Simulation summary

- orthorhombic InAuCu [Imma]: DFT (PBE) density 11.41 g/cm³, average nearest-neighbor distance ⟨dNN⟩ 2.760 Å, lattice parameter a 5.364 Å, b 5.631 Å, cell parameter along the c axis 7.235 Å, ⟨d⟩ from the In site to its 16 NNs 3.186 Å
- orthorhombic ZrW₂VSi₄ [Pmm2], at 4 GPa: DFT-LDA volume per atom 14.4 Å³ per atom
- cubic Sr₂ZrGeO₆ [Fm3̄m], on the lattice of Sr2ZrSnO6: HSE06@PBE theoretical E_gap 5.15 eV
- rhombohedral GaAlS₃ [R3̄]: DFT (r2SCAN) (remark: doubtful: it includes the strain energy of another functional's geometry) formation energy from the elements -0.92 eV atom⁻¹
- W4N3 [I4/mmm]: MACE-MPA-0 (machine-learned potential) lowest q = 0 optical phonon frequency ν_opt (minus sign if imaginary) -218.3 cm⁻¹
- monoclinic Nb₂TiRe [P2/m], +2.4% biaxial strain in the (001) plane: DFT (PBEsol) lattice parameter a 2.874 Å, b 4.624 Å, cell parameter along the c axis 5.116 Å, density 10.49 g/cm³, average nearest-neighbor distance ⟨dNN⟩ 2.653 Å, smallest first-neighbour distance of titanium 2.654 Å
- MgGePSb [R3m]: DFT (PBE) lattice parameter a 4.158 Å, cell parameter along the c axis 22.05 Å, density 3.767 g/cm³, average nearest-neighbor distance ⟨dNN⟩ 2.560 Å
- polar orthorhombic HfO₂ [Pca2₁], -1% biaxial strain in the (001) plane: DFT (PBE) theoretical smallest direct gap 4.547 eV; vs expt.: unstrained HfO2 (phase not stated): smallest direct gap 5.9 eV
- ZrVC2 [P4/mmm], +1.5% biaxial strain in the (001) plane: PET-OMat-S (machine-learned potential) E(ε) − E(0) 8.188 meV/atom, mean biaxial stress (tension positive) 7.579 GPa
- trigonal ordered Sn₀.₅Ge₀.₅O₂ [P321], at 1 GPa: DFT (r2SCAN) volume per atom 19.9 Å³ per atom
- orthorhombic ZrTaNbN₃ [Imm2], -0.5% uniaxial strain along [100]: DFT (PBE) lattice parameter a 3.127 Å, b 4.473 Å, cell parameter along the c axis 9.611 Å, density 10.06 g/cm³, average nearest-neighbor distance ⟨dNN⟩ 2.209 Å, smallest first-neighbour distance of niobium 2.231 Å
- monoclinic ordered Cd₀.₇₅Zn₀.₂₅S [Cm]: HSE06@PBE theoretical smallest direct gap 2.143 eV
- Cu3PS3 [R3c]: DFT (r2SCAN) volume per atom 17.4 Å³ per atom
- monoclinic HfPtS₄ [P2/m]: r2SCAN+D3(BJ) directional harmonic mean hole mass ⟨1/mh*⟩⁻¹ 0.666 m0
- hexagonal MgZn₂O₃ [P6₃mc]: HSE06@PBE theoretical E_gap 3.06 eV; vs expt.: MgZn2O3 (alloy, P63mc): band gap 3.99 eV (film, optical transmission)
- rhombohedral ZnBiF₆ [R3̄], -2.4% uniaxial strain along [0001]: PET-MAD-S 1.6 (machine-learned potential) (remark: doubtful: it relaxed to a cell whose proportions differ from the given one's by over 8%) E(ε) − E(0) 1.041 meV/atom, axial stress under uniaxial loading (tensile positive) -0.906 GPa
- Li2MgPb [Fm-3m]: PBE+SOC theoretical E_gap 0.00 eV
- tetragonal ordered Ge₀.₂₅Si₀.₇₅ [P4̄m2], +1.2% biaxial strain in the (100) plane: DFT (PBEsol) volume per atom 21.0 Å³ per atom
- trigonal ordered In₀.₂₅Ga₀.₅Al₀.₂₅Se [P3m1], -2% biaxial strain in the (0001) plane: PBE+D3(BJ) lattice parameter a 3.744 Å, cell parameter along the c axis 32.84 Å, density 4.976 g/cm³, average nearest-neighbor distance ⟨dNN⟩ 2.496 Å, smallest first-neighbour distance of indium 2.602 Å, maximum first-shell bond length around indium 2.654 Å
- trigonal CoNiCuAl₃ [P3m1]: MACE-MPA-0 (machine-learned potential) lowest q = 0 optical phonon frequency ν_opt (minus sign if imaginary) 114.8 cm⁻¹
- Pt7Si4 [Imm2], at 4 GPa: DFT (PBEsol) volume per atom 14.3 Å³ per atom
- trigonal AlBN₂ [P3m1], +1% biaxial strain in the (0001) plane: DFT (PBEsol) ε(0) 10.8
- monoclinic ordered Sn₀.₂₅Ge₀.₇₅Se [Pm], +1% uniaxial strain along [100]: DFT (r2SCAN) electron effective mass 0.22 m0
- orthorhombic ordered Hf₀.₂₅Zr₀.₃₇₅Ti₀.₃₇₅Si [Pmm2], at 3 GPa: optB88-vdW electronic density of states near the Fermi level (within about 0.4 eV) 0.498 states/eV per atom
- cubic AlN [Fm3̄m]: PBE+D3 energy difference ΔE with respect to the P63/mmc phase 27.10 meV/atom
- trigonal SnGe₄Si [P3m1], -2.25% biaxial strain in the (11-20) plane: DFT (PBE) E(ε) − E(0) 10.28 meV/atom, mean biaxial stress (tension positive) -3.002 GPa
- InGaN2 [P3m1]: PW91 formation energy from the elements -0.11 eV atom⁻¹
- monoclinic ScAlSi₂O₇ [C2]: hybrid DFT (HSE06) theoretical smallest direct gap 6.551 eV
- tetragonal HfGeO₄ [P4̄m2]: DFT (r2SCAN) volume per atom 10.5 Å³ per atom; vs expt.: HfGeO4 (I41/a): volume 10.34 Å³/atom (diffraction)
- NbBSi2 [R3m]: optB88-vdW electronic density of states near the Fermi level (within about 0.2 eV) 0.401 states/eV per atom, avg. Fermi velocity vF 5.439 10⁵ m/s
- wurtzite MnTe, at 3 GPa: DFT (PBE) magnetization M 2.47 μB per atom
- trigonal CsTlTiF₆ [P3m1], -3% uniaxial strain along [11-20]: revTPSS (remark: doubtful) electron effective mass 7.18 m0